First-principles data

HSE06+D3(BJ) predicts that monoclinic HfSnSe4 (space group P2/m, #10) has a volume per atom of 24.4 Å3/atom.
PBEsol gives monoclinic MgAgF4 (space group P21/c, #14) a volume per atom of 12.5 Å3/atom.
PBEsol predicts that orthorhombic SrGaAlTe2S2 (space group Pnc2, #30) has a volume per atom of 27.5 Å3/atom.
r2SCAN predicts that hexagonal Mg3BN3 has a volume per atom of 12.3 Å3/atom. Experimentally, Mg3BN3 (P63/mmc) has a volume of 12.46 Å³/atom (diffraction).
PET-OMat-S (machine-learned potential) gives CsK3BeBi2 (space group R3m) a volume per atom of 46.1 Å3/atom.
HSE06+D3 gives P (space group R-3m) a volume per atom of 28.6 Å3/atom. In the lab, P (Cmce) shows a volume of 19.03 Å³/atom (293 K, diffraction).
PBEsol gives orthorhombic ScYN2 (space group Pmmn, #59) a volume per atom of 12.7 Å3/atom.
PET-OMAD-S (machine-learned potential) gives CrB-type TaB a volume per atom of 11.1 Å3/atom. As measured, TaB (Cmcm) has a volume of 11.21 Å³/atom (diffraction).